Formula; Symmetry; System; Functional; Result; expt.
InTe; R-3m, no. 166; -; PET-OMat-S+D3(BJ) (machine-learned potential); volume 35.4 Å³ per atom; InTe (Fm-3m): volume = 29.22 Å³/atom (diffraction)
LiYS2; I-42d; -; PBEsol; volume 24.8 Å³ per atom; -
CdI2-type SiS2; P-3m1; at 3 GPa; r2SCAN+D3(BJ); volume 16.9 Å³ per atom; SiS2 (I-42d) at ambient pressure: volume = 21.34 Å³/atom (diffraction)
SiSe2; I-42d, no. 122; +3.6% biaxial strain in the (001) plane, other dimensions held; WC; calculated smallest direct gap 2.471 eV; -